First-principles data

1. NiSi (nickel monosilicide) [P6_3/mmc]: DFT (PBEsol) electronic density of states near the Fermi level (within about 0.2 eV) 0.443 states/eV per atom, mean Fermi velocity ⟨vF⟩ 7.182 10⁵ m/s
2. rocksalt lead(II) selenide [Fm-3m]: DFT (r2SCAN) isotropic shear modulus μ (Hill approximation) 30.51 GPa, Young's modulus (Voigt–Reuss–Hill average) 76.97 GPa, stiffness matrix element C11 134.0 GPa, stiffness matrix element C12 13.65 GPa, stiffness matrix element C44 18.66 GPa [experiment: shear modulus = 25.4 GPa, Young's modulus = 65.2 GPa (300 K, from measured sound speeds, ultrasonic pulse-echo), C11 = 123.7 GPa (300 K), C12 = 19.7 GPa (rock salt, 77.4 K), C44 = 15.53 GPa (cubic, single crystal, 298 K)]
3. InGaN2 [P3m1]: PW91 (remark: doubtful: the gap is so narrow that the bands may be crossed or inverted) computed lowest direct band-gap energy E_dir 0.056 eV [experiment: In0.5Ga0.5N (alloy, wurtzite, P63mc): band gap = 1.75 eV (film, 295 K, optical absorption)]
4. thortveitite-type In2Ge2O7 [C2/m]: DFT (r2SCAN) computed E_gap 2.71 eV [experiment: band gap = 4.43 eV]